crystal, symmetry, case, measured, functional, remark, result
rhombohedral SbScSe₂Te, R3m, -, -, PET-OMat-S+D3(BJ) (machine-learned potential), -, compression modulus 46 GPa
monoclinic CO₄Sn, C2, -, -, optB88-vdW, -, directionally averaged hole effective mass (harmonic mean) 2.733 mₑ
rhombohedral ordered AgTa₀.₅Nb₀.₅O₃, R-3, -, -, PBEsol, -, electron effective mass 0.45 mₑ
KCl (potassium chloride), -, at 3 GPa, -, r2SCAN+D3(BJ), -, directionally averaged hole effective mass (harmonic mean) 1.441 mₑ
hexagonal Ag₃AsCa₃PSb, P-6, +0.5% biaxial strain in the (0001) plane, -, SevenNet-0 (machine-learned potential), -, volume 22.5 Å3/atom
rhombohedral Ag₃InO₂, R-3m, at 7.5 GPa, -, PBEsol, -, DOS within ~0.2 eV of EF 0.193 states/eV per atom
orthorhombic LaNbO₄ (lanthanum niobate), Pmc2₁, -, -, PBE, -, formation energy per atom -2.93 eV atom⁻¹
Mn2SeSO8, Amm2, spins alternating (100) planes, -, PBEsol, -, magnetization M 0.00 μ_B/atom
tetragonal BaF₄Pb, P4/nmm, -, -, rev-vdW-DF2, -, electron effective mass 0.61 mₑ
monoclinic Mo₂ScV, P2/m, -1.5% biaxial strain in the (010) plane, -, PET-MAD-S 1.6 (machine-learned potential), -, ΔE vs. the undeformed cell 4.952 meV per atom; direction-averaged in-plane stress σip (positive for tension) -3.345 GPa
orthorhombic As₂Rb₂Sn, Ibam, -, -, r2SCAN, -, calculated minimum vertical band gap 1.435 eV
HfMoZrWO8, P2, -, -, r2SCAN, -, DOS within ~0.4 eV of EF 0.208 states/eV per atom; spin polarization around the Fermi energy -41.64 %; largest single-site spin moment (m_max) 2.302 μB
CsCl-type cobalt aluminide, -, at 1.5 GPa, -, MEAM (force field), without LO-TO splitting, highest optical phonon frequency at Γ 304 1/cm
trigonal Pb₂S₄Se₂Ti, P-3m1, -, -, LDA, -, DOS within ~0.2 eV of EF 0.478 states/eV per atom
trigonal MgPb₂Se₂Te, P-3m1, +1.6% uniaxial strain along [0001], -, PET-MAD-S 1.6 (machine-learned potential), -, "ΔE vs. the undeformed cell 1.258 meV per atom; σ (uniaxial, tension positive) 0.912 GPa"
TiGeO4, Pnc2, -, -, PBE, without LO-TO splitting, highest optical phonon frequency at Γ 768 1/cm
cubic palladium diselenide, -, -, -, PBE, -, DOS within ~0.4 eV of EF 0.567 states/eV per atom
BaSrZr2O6, I-42m, -, -, rigid-ion Morse (force field), without LO-TO splitting, highest optical phonon frequency at Γ 943 1/cm
GeSi3O8, P3, "-1.5% biaxial strain in the (0001) plane, other dimensions held", -, r2SCAN, -, calculated minimum vertical band gap 5.565 eV
hexagonal SnC (tin carbide), P6₃mc, -, -, r2SCAN, -, directionally averaged hole effective mass (harmonic mean) 0.214 mₑ
orthorhombic Ni₄O₅, Cmcm, -, -, r2SCAN, -, DOS within ~0.4 eV of EF 0.486 states/eV per atom; spin polarization around the Fermi energy 38.21 %; largest single-site spin moment (m_max) 1.508 μB
LaPb2NbO6, Amm2, -0.75% biaxial strain in the (001) plane, -, PBE, -, ΔE vs. the undeformed cell 0.841 meV per atom; direction-averaged in-plane stress σip (positive for tension) -0.874 GPa
cubic Co (cobalt), Fm-3m, -, volume = 11.17 Å³/atom (diffraction), PBE, -, volume 10.9 Å3/atom
monoclinic Ge₂HfO₈Si, C2, -, -, PBE, doubtful, directionally averaged hole effective mass (harmonic mean) 3.915 mₑ